WSSe (Cm), +1.5% uniaxial strain along [010] / PBE+D3(BJ) / lattice constant a: 12.63 Å / lattice constant b: 3.268 Å / lattice constant c: 5.556 Å / density: 8.647 g/cm³ / mean distance to the nearest neighbour: 2.448 Å / shortest distance from S to its first shell of neighbours: 2.400 Å
orthorhombic Ge1 Pt2 Si1 (Pmc2$_1$), uniaxial [100] strain of +1.5% / GGA-PBE / lattice constant a: 3.740 Å / lattice constant b: 6.078 Å / lattice constant c: 5.713 Å / density: 12.56 g/cm³ / mean distance to the nearest neighbour: 2.456 Å / shortest distance from Si to its first shell of neighbours: 2.412 Å
monoclinic sodium iron hafnium fluoride (NaFeHf$_2$F$_{11}$) (C2/m) / PBE+U / lattice constant a: 9.188 Å / lattice constant b: 6.847 Å / lattice constant c: 7.815 Å / β of the conventional cell: 115.9 °
monoclinic Ge1 Ni4 Si3 (P2$_1$), ε$_{biax}$ = -1.5% in the (001) plane / GGA-PBEsol / lattice constant a: 5.127 Å / lattice constant b: 5.512 Å / lattice constant c: 6.812 Å / density: 6.757 g/cm³ / mean distance to the nearest neighbour: 2.273 Å / shortest distance from Si to its first shell of neighbours: 2.251 Å
AlB3P4 (P-43m), +0.5% uniaxial strain along [111] / GGA-PBEsol / lattice constant a: 4.790 Å / density: 2.770 g/cm³ / mean distance to the nearest neighbour: 2.051 Å / shortest distance from P to its first shell of neighbours: 2.024 Å / longest distance from P to its first shell of neighbours: 2.233 Å
TiFeO3 (R3c), -0.5% biaxial strain in the (0001) plane / GGA-PBE / lattice constant a: 5.089 Å / lattice constant c: 13.89 Å / density: 4.853 g/cm³ / mean distance to the nearest neighbour: 1.937 Å / shortest distance from Ti to its first shell of neighbours: 1.909 Å / longest distance from Ti to its first shell of neighbours: 2.121 Å [experiment: unstrained TiFeO3 (LiNbO3-type, R3c): a = 5.124, c = 13.733 Å (natural grains in shocked meteorite, electron diffraction); unstrained TiFeO3 (wangdaodeite (LiNbO3 type), R3c): density = 4.9 g/cm³]
B1 cadmium monoxide / r²SCAN / lattice constant a: 4.724 Å / density: 8.088 g/cm³ / mean distance to the nearest neighbour: 2.362 Å / shortest distance from Cd to its first shell of neighbours: 2.362 Å / longest distance from Cd to its first shell of neighbours: 2.362 Å [experiment: a = 4.71 Å (NaCl type), density = 8150 kg/m³ (cubic, 298 K)]
trigonal magnesium cadmium sulfide (MgCdS$_2$) (P3m1), uniaxial [1-100] strain of -1% / GGA-PBE / lattice constant a: 4.096 Å / lattice constant c: 6.689 Å / density: 3.406 g/cm³ / mean distance to the nearest neighbour: 2.490 Å / shortest distance from Cd to its first shell of neighbours: 2.546 Å / longest distance from Cd to its first shell of neighbours: 2.567 Å
tetragonal barium iron germanide (BaFe$_9$Ge$_2$) (I4$_1$/amd) / GGA-PBE / lattice constant a: 10.36 Å / lattice constant c: 6.418 Å
orthorhombic Cd2 Mg2 S1 Se1 Te2 (Pmm2), ε$_{biax}$ = +0.5% in the (001) plane / r²SCAN / lattice constant a: 4.418 Å / lattice constant b: 8.882 Å / lattice constant c: 6.091 Å / density: 4.444 g/cm³ / mean distance to the nearest neighbour: 2.614 Å / shortest distance from Mg to its first shell of neighbours: 2.505 Å
orthorhombic intermetallic Mn$_9$Pd$_2$Pb (Imm2) / GGA-PBE / lattice constant a: 3.793 Å / lattice constant b: 3.858 Å / lattice constant c: 23.47 Å
SnSiO4 (P-3m1) / GGA-PBE / lattice constant a: 5.584 Å / lattice constant c: 9.936 Å / density: 2.609 g/cm³ / mean distance to the nearest neighbour: 1.742 Å
tetragonal barium indium oxide (Ba$_3$In$_2$O$_6$) (I4/mmm) / GGA-PBEsol / lattice constant a: 4.186 Å / density: 6.527 g/cm³ / mean distance to the nearest neighbour: 2.240 Å [experiment: a = 4.187, c = 21.704 Å (diffraction)]
hexagonal Mn3 Ni3 P2 Sb1 (P-6), ε$_{biax}$ = +2.4% in the (0001) plane / GGA-PBE / lattice constant a: 6.271 Å / lattice constant c: 3.414 Å / density: 7.493 g/cm³ / mean distance to the nearest neighbour: 2.357 Å / shortest distance from Sb to its first shell of neighbours: 2.462 Å / longest distance from Sb to its first shell of neighbours: 2.764 Å
hexagonal B2 C2 Cd3 Pb3 (P-6m2), 16 GPa / GGA-PBE / lattice constant a: 3.785 Å / lattice constant c: 13.69 Å / density: 9.821 g/cm³ / mean distance to the nearest neighbour: 2.295 Å / shortest distance from Pb to its first shell of neighbours: 2.186 Å / longest distance from Pb to its first shell of neighbours: 2.457 Å
monoclinic Ge1 Ni3 Pt1 Si3 (Pm), uniaxial [001] strain of -1.5% / GGA-PBE / lattice constant a: 5.329 Å / lattice constant b: 3.495 Å / lattice constant c: 5.739 Å / density: 8.204 g/cm³ / mean distance to the nearest neighbour: 2.337 Å / shortest distance from Ge to its first shell of neighbours: 2.322 Å
ZnO (F-43m) / GGA-PBEsol / lattice constant a: 4.551 Å / density: 5.734 g/cm³ / mean distance to the nearest neighbour: 1.971 Å / shortest distance from Zn to its first shell of neighbours: 1.971 Å / longest distance from Zn to its first shell of neighbours: 1.971 Å [experiment: a = 4.463 Å (zinc blende); ZnO (P63mc): density = 5.6 g/cm³ (pigment)]
trigonal intermetallic Co$_2$AlPb$_2$ (P-3m1) / DFT-LDA / lattice constant a: 3.992 Å / density: 10.25 g/cm³ / mean distance to the nearest neighbour: 2.514 Å / shortest distance from Al to its first shell of neighbours: 2.393 Å / longest distance from Al to its first shell of neighbours: 2.393 Å
tetragonal HfZrO$_4$ (hafnium zirconate) (P-4m2), ε$_{biax}$ = +0.8% in the (001) plane / DFT-LDA / lattice constant a: 3.576 Å / lattice constant c: 5.090 Å / density: 8.516 g/cm³ / mean distance to the nearest neighbour: 2.068 Å / shortest distance from Hf to its first shell of neighbours: 2.064 Å / longest distance from Hf to its first shell of neighbours: 2.333 Å
trigonal Al4 In2 N5 P1 (P3m1), ε$_{biax}$ = -1% in the (0001) plane / GGA-PBEsol / lattice constant a: 3.319 Å / lattice constant c: 16.70 Å / density: 4.571 g/cm³ / mean distance to the nearest neighbour: 1.953 Å / shortest distance from Al to its first shell of neighbours: 1.862 Å / longest distance from Al to its first shell of neighbours: 1.996 Å
orthorhombic C1 Hf2 N1 (Pmmn) / GGA-PBE / lattice constant a: 3.260 Å / lattice constant b: 4.594 Å / lattice constant c: 6.528 Å / density: 13.01 g/cm³ / mean distance to the nearest neighbour: 2.282 Å / shortest distance from N to its first shell of neighbours: 2.298 Å
rhombohedral bismuth iron oxide, 10 GPa / GGA-PBEsol / lattice constant a: 5.461 Å / lattice constant c: 13.04 Å / density: 9.258 g/cm³ / mean distance to the nearest neighbour: 1.991 Å / shortest distance from Fe to its first shell of neighbours: 1.907 Å / longest distance from Fe to its first shell of neighbours: 2.039 Å [experiment: BiFeO3 (R3c) at ambient pressure: density = 8.38 g/cm³ (bulk); BiFeO3 (rhombohedral perovskite, R3c) at ambient pressure: a = 5.574, c = 13.858 Å (powder, calcined at 860 C, multiphase sample, XRD Rietveld)]
orthorhombic intermetallic Gd$_2$Ru$_2$Ga (Cmce) / PBE+U / lattice constant a: 5.929 Å / lattice constant b: 9.771 Å / lattice constant c: 7.156 Å
orthorhombic hafnium zirconium titanium nitride (HfZr$_2$TiN$_4$) (Pmm2), ε$_{biax}$ = +3% in the (001) plane / r²SCAN / lattice constant a: 3.270 Å / lattice constant b: 4.637 Å / lattice constant c: 6.239 Å / density: 8.160 g/cm³ / mean distance to the nearest neighbour: 2.234 Å / shortest distance from Ti to its first shell of neighbours: 2.202 Å
tetragonal Pb2 S2 Te1 Zn1 (I4mm) / GGA-PBE / lattice constant a: 4.077 Å / lattice constant c: 21.00 Å / density: 6.388 g/cm³ / mean distance to the nearest neighbour: 2.742 Å / shortest distance from S to its first shell of neighbours: 2.287 Å / longest distance from S to its first shell of neighbours: 3.004 Å
CuAuZn2Ge2 (R3m), -3% uniaxial strain along [0001] / GGA-PBEsol / lattice constant a: 4.185 Å / lattice constant c: 20.02 Å / density: 8.804 g/cm³ / mean distance to the nearest neighbour: 2.475 Å / shortest distance from Ge to its first shell of neighbours: 2.402 Å / longest distance from Ge to its first shell of neighbours: 3.039 Å
tetragonal Se1 Sn2 Te1 (P4/mmm), 1.5 GPa / r²SCAN / lattice constant a: 4.348 Å / lattice constant c: 6.149 Å / density: 6.341 g/cm³ / mean distance to the nearest neighbour: 3.075 Å / mean distance from the Sn site to its 6 nearest neighbours: 3.075 Å
vanadium(IV) oxide(B) (C2/m) / GGA-PBEsol / lattice constant a: 11.88 Å / lattice constant b: 3.703 Å / lattice constant c: 6.320 Å / density: 4.145 g/cm³ / mean distance to the nearest neighbour: 1.805 Å / β of the conventional cell: 107.0 ° [experiment: a = 12.093, b = 3.702, c = 6.433 Å (on the paper's own axes), density = 4.05 g/cm³ (VO2(B))]
rhombohedral intermetallic CoMn (R-3m) / GGA-PBEsol (remark: doubtful) / lattice constant a: 2.413 Å / lattice constant c: 11.96 Å / density: 9.403 g/cm³ / mean distance to the nearest neighbour: 2.413 Å / shortest distance from Co to its first shell of neighbours: 2.413 Å / longest distance from Co to its first shell of neighbours: 2.432 Å
orthorhombic europium tungsten silicide (EuW$_4$Si$_2$) (Pnnm) / PBE+U / lattice constant a: 7.234 Å / lattice constant b: 16.53 Å / lattice constant c: 4.411 Å
niobium tungsten sulfide (NbW$_2$S$_6$), freestanding sheet, uniaxial strain ε$_{xx}$ = -1.2%, x ∥ shortest lattice vector / DFT-LDA / lattice constant a: 3.148 Å / lattice constant b: 16.62 Å / mean distance to the nearest neighbour: 2.387 Å / height between the outermost atoms: 3.121 Å / shortest distance from Nb to its first shell of neighbours: 2.412 Å / longest distance from Nb to its first shell of neighbours: 2.450 Å
Mn6AuGaC2 (P4/mmm) / GGA-PBE / lattice constant a: 3.915 Å / lattice constant c: 7.763 Å / density: 8.655 g/cm³ / mean distance to the nearest neighbour: 2.103 Å / shortest distance from C to its first shell of neighbours: 1.936 Å / longest distance from C to its first shell of neighbours: 1.963 Å